Simulation summary

## BaCuSn (#194)
PBEsol results
lowest optical phonon frequency at Γ (imaginary shown as negative): 52.86 1/cm
phonon contribution to the basal-plane electrical resistivity at room temperature: 25.32 μΩ-cm
phonon-induced electrical resistivity in the c direction at room temperature: 159.2 μΩ-cm
electron-phonon coupling parameter: 0.482
electron mean free path (EMFP) at room temperature: 4.542 nm

## Sr2SeH2 (#139), shear strain of +2.25% between the [110] and [001] directions
r2SCAN results
remark: without LO-TO splitting
highest Γ-point phonon frequency: 959 1/cm

## Ni3In2Se2 shandite, biaxial ε∥ = -2.25%, (11-20) plane
optB88-vdW results
calculated energy gap: 0.00 eV

## In2AlGaSe4 (#5)
rev-vdW-DF2 results
volume: 26.5 Å^3/atom

## Cu2CdSiS2Te2 (#5), +2% [001] uniaxial strain, lateral dimensions fixed
DD-r²SCANH results
calculated minimum direct band gap: 1.624 eV

## GaInAl2O6 (P-3m1)
PBEsol results
volume: 10.2 Å^3/atom

## MgZn2O3 (#139), at a pressure of 3 GPa
GW (G0W0@r²SCAN) results
calculated energy gap: 3.69 eV
measured: MgZn2O3 (alloy, P63mc): band gap = 3.99 eV (film, optical transmission)

## Rb5AuI4 (I4/mmm), +0.5% biaxial strain in the (001) plane
mBJ results
calculated minimum direct band gap: 3.514 eV

## MgBeSi2As4 (#82)
TM results
harmonic average of the effective mass of holes over crystal directions: 0.272 mₑ

## CdO (I4/m), +2.4% uniaxial strain along [100]
r2SCAN results
volume: 19.3 Å^3/atom
measured: unstrained CdO (Fm-3m): volume = 12.94 Å³/atom (diffraction)

## Be4SO3 (#38), under biaxial strain of +2% in the (001) plane, other dimensions fixed
HSE06 results
calculated minimum direct band gap: 4.212 eV

## Be3MgS3Se (P3m1)
r2SCAN results
remark: doubtful
effective mass of electrons: 0.53 mₑ

## TaNb2W3 (#10)
r2SCAN results
volume: 16.8 Å^3/atom

## MgSn2 (#155), lattice parameters set to MgIn2 values
r²SCAN+rVV10 results
calculated energy gap: 0.00 eV

## K2AuAgS2 (#12)
r²SCAN+D3(BJ) results
lowest optical phonon frequency at Γ (imaginary shown as negative): 27.04 1/cm
one-third of the trace of the high-frequency dielectric tensor: 4.441
n_avg (long-wavelength limit, mean over directions): 2.107

## LuSc3O6 (#146)
DD-RSH-CAM results
calculated energy gap: 7.86 eV

## In3AlAs4 (#156), biaxial ε∥ = +0.75%, (0001) plane
r2SCAN results
volume: 27.3 Å^3/atom

## Ta2TiN3 (#8)
PBEsol results
density of states N(E) averaged over approximately EF ± 0.2 eV: 0.524 states/eV per atom
shear modulus (VRH average): 222.9 GPa
Hill-averaged Young's modulus: 545.8 GPa
direction-averaged Drude plasma frequency: 3.541 eV
ρ × λ (directional average): 13.17 10⁻¹⁶ Ω m²
polycrystalline Poisson's ratio ν (Hill average): 0.224

## Sc2GaP (#63), biaxial ε∥ = -0.5%, (001) plane
r2SCAN results
density of states N(E) averaged over approximately EF ± 0.2 eV: 0.488 states/eV per atom
E_strained − E_unstrained: 0.504 meV per atom
mean in-plane stress (negative in compression): -0.794 GPa

## InGa3BBi5 (#160)
LDA results
volume: 29.6 Å^3/atom

## MgHgS2 (P3m1)
PBEsol results
volume: 24.0 Å^3/atom

## Nb3Au (Pm-3n), -0.5% biaxial strain in the (110) plane
PET-MAD-S 1.6 (machine-learned potential) results
volume: 17.8 Å^3/atom
measured: unstrained Nb3Au (Pm-3n): volume = 17.56 Å³/atom (diffraction)

## MoAs2 (#12), uniaxial [001] strain of +3%
r2SCAN results
maximum distance from Mo to its first-shell neighbors: 3.300 Å
mean strain normal to the load axis: -0.754 %

## SrPt3Al2 (#191)
HSE06 results
lowest optical phonon frequency at Γ (imaginary shown as negative): 48.56 1/cm

## rhombohedral Ca3SiO5 (#160), uniaxial [0001] strain of -0.5%
PBEsol results
εs: 10.1

## K3In2Br5 (#139)
HSE06 results
remark: without LO-TO splitting
highest Γ-point phonon frequency: 133 1/cm

## Ta2Ni3Rh (#166)
SevenNet-l3i5 (machine-learned potential) results
shear modulus (VRH average): 66.32 GPa
Hill-averaged Young's modulus: 180.9 GPa
elastic stiffness c11: 360.7 GPa
elastic stiffness c12: 199.9 GPa
elastic stiffness c13: 181.3 GPa
elastic stiffness c33: 227.2 GPa

## MgLuYAl (#216)
MS1 results
density of states N(E) averaged over approximately EF ± 0.2 eV: 0.495 states/eV per atom
⟨vF⟩: 4.511 10⁵ m/s

## YRu (Pm-3m)
HSE06 results
calculated energy gap: 0.00 eV

## Y2ScInN4 (Cmmm), at 2 GPa
r2SCAN results
lattice parameter a: 6.670 Å
b-axis length: 9.485 Å
length of lattice vector c: 3.358 Å
density: 6.153 g cm⁻³
nearest-neighbor distance averaged over all atoms: 2.325 Å
shortest Y–X distance (X in the first shell): 2.369 Å

## Ca2Ti2SnSiO10 (#5)
HSE06 results
density: 4.036 g cm⁻³
nearest-neighbor distance averaged over all atoms: 1.868 Å
lattice parameter a: 6.786 Å
b-axis length: 8.893 Å
length of lattice vector c: 7.244 Å
cell angle beta (conventional cell): 114.7 deg

## BiSbSSe2 (#12)
LDA results
volume: 25.5 Å^3/atom